Computed values

CoAl2O4 (Fd-3m) by r²SCANh => theoretical least direct gap 4.15 eV, density 4.46 g/cm³, energy above competing phases -52 meV/atom [experiment: density = 4.37 g/cm³ (cubic); CoAl2O4 (Fd-3m): band gap = 3.9 eV (powder, nanostructure, diffuse reflectance)]
Mn2FeReO6 (P2_1/c) by r2SCAN => volume 10.4 Å³ per atom
LaZn3Ge (Cmcm) by r²SCAN+rVV10 => bulk modulus 86 GPa
Gd3AlO (P4/mbm) by r2SCAN => bulk modulus 79 GPa
Hf6Ni7Ga16 (Fm-3m) by r2SCAN => shear modulus 73 GPa, Young's modulus 188 GPa
defect chalcopyrite ZnGa2Te4 (I-4), (100) surface by r²SCAN+rVV10 => surface energy 0.55 J/m²
Zr3GeO8 (I-42m) by G0W0 with spin-orbit coupling => theoretical band gap 6.14 eV
CuAu-I Ga0.5Al0.5As, (112) surface by r2SCAN => surface energy 0.79 J/m²
SrCuScTe3 (Cmcm) by the study of doping limits (r²SCAN+rVV10, against HSE06's band edges) => n-type doping limit below the conduction-band bottom 0.44 eV, p-type doping limit above the valence-band top -0.42 eV
antifluorite dimagnesium silicide, (111) surface by r2SCAN (remark: on (111), next to Mg and Si) => barrier to splitting gaseous H2 in r2SCAN 0.919 eV, energy of H2's fragments side by side in r2SCAN 0.76 eV, transition-state energy for splitting H2 in r2SCAN 0.92 eV
Y4C7 (P2_1/c) by r2SCAN => surface energy of the lowest termination of the easiest face 0.92 J/m²
MnPt5In (P4/mmm) by r2SCAN => theoretical band gap 0.00 eV
Ag2ZnGeTe3S (Cm) by HSE06+D3 => volume 26.8 Å³ per atom
Te5O4F22 (I4_1/a) by r²SCAN+rVV10 => depth of the self-trapped hole's level 2.92 eV, hole self-trapping energy 1.33 eV
CuIn2AsTe2 (I-4m2) by HSE06 => theoretical band gap 0.61 eV
InB3O6 (C2) by HSE06 => net magnetic moment 0.00 μB per atom